ordered Hf0.25Ti0.75C (space group Cmce) | r²SCAN | Hf–neighbour distance averaged over the 6 closest atoms: 2.280 Å
Fe2Pt2PdMn2Ni (space group C2/m) | PBEsol+DMFT | calculated Eg: 0.00 eV
Sn2LaKO6 (space group P4/mmm) | r²SCAN | calculated Eg: 2.26 eV
hexagonal triuranium octoxide, Hf replacing U (Hf_U), 11.1% Hf-doped | PBEsol | net spin magnetisation per cell: 4 μ_B | maximum spin magnetic moment on a single atom: 0.448 μ_B
ZnAgMg2Ba(100) slab (space group I4mm), thickness t = 9.1 Å | MS0 | work function: 3.11 eV
AlRu4 (space group I4/m) | PET-OMat-S (machine-learned potential) | cell volume per atom: 13.9 Å^3/atom
MgSr4Ba5(101) slab (space group P4/mmm), thickness t = 8.6 Å | HSE06 | calculated Eg: 0.00 eV
Ir6CrTi (space group P-6m2) | r²SCAN | a-axis lattice constant: 5.434 Å | length of lattice vector c: 4.342 Å
Ti8PbO9 (space group R3m), middle pair | HISS (remark: doubtful: it includes the strain energy of another functional's geometry) | defect pairing energy (negative when pairing is favourable): -1.067 eV
Bi3Se3O(0001) slab (space group P63/m), thickness t = 12.1 Å | HSE06 | work function: 3.85 eV
α-germanium monosulfide, atomically thin sheet, layer count 1 | r²SCAN+rVV10 | electron affinity χ: 3.36 eV [measured: GeS (Pnma): electron affinity 4.11 eV (photoemission ionisation energy minus band gap)]
Cs3Rb2AuBi2 (space group R-3m) | r²SCAN | calculated direct band gap: 1.193 eV
NaAgF2 (space group R-3m), (100) surface, 13.6 Å film | LDA (remark: doubtful: it includes the strain energy of another functional's geometry) | surface energy: 0.31 J m⁻²
Ni2Ru4Lu5Y (space group I4/mmm) | PBEsol | polycrystalline P-wave velocity: 4.164 km s⁻¹ | aggregate shear-wave velocity VS: 2.215 km s⁻¹ | Debye temperature from elastic constants: 282.6 K
Nb3Mo13 (space group Pm-3m) | r²SCAN | a-axis lattice constant: 6.349 Å
Ni5Pd7(100) slab (space group C2/m), thickness t = 10.9 Å | SOGGA | near-Fermi-level density of states (DOS, window half-width ≈ 0.2 eV): 1.647 states/eV per atom | spin polarisation in the vicinity of the Fermi level: -70.22 % | maximum spin magnetic moment on a single atom: 0.887 μ_B
Ir2CoAl, (11-20) film, about 8 Å thick | HSE06 | calculated Eg: 0.00 eV
NiPt2CoFe2(110) slab (space group P4mm), thickness t = 7.5 Å | HSE06 | total magnetic moment per atom: 1.71 μB per atom
Ga2PdSc3(101) slab (space group P4/mmm), thickness t = 12.6 Å | HISS (remark: doubtful: it includes the strain energy of another functional's geometry) | surface energy: 1.60 J m⁻²
ordered Mg0.5Hg0.5I (space group P63/mmc) | HSE06 | a-axis lattice constant: 4.162 Å | length of lattice vector c: 24.70 Å
RhCu2Al4 (space group Cmmm), Ag substituting for Cu, 1 in 8 | HSE12s | near-Fermi-level density of states (DOS, window half-width ≈ 0.4 eV): 0.191 states/eV per atom
Zn4Mg6Ba (space group P-6m2) | HSE06 | near-Fermi-level density of states (DOS, window half-width ≈ 0.4 eV): 0.345 states/eV per atom
RuTa8 (space group I4/mmm) | HISS | near-Fermi-level density of states (DOS, window half-width ≈ 0.2 eV): 0.668 states/eV per atom
HCoOCl (space group P63mc) | HSE06 | cell volume per atom: 13.0 Å^3/atom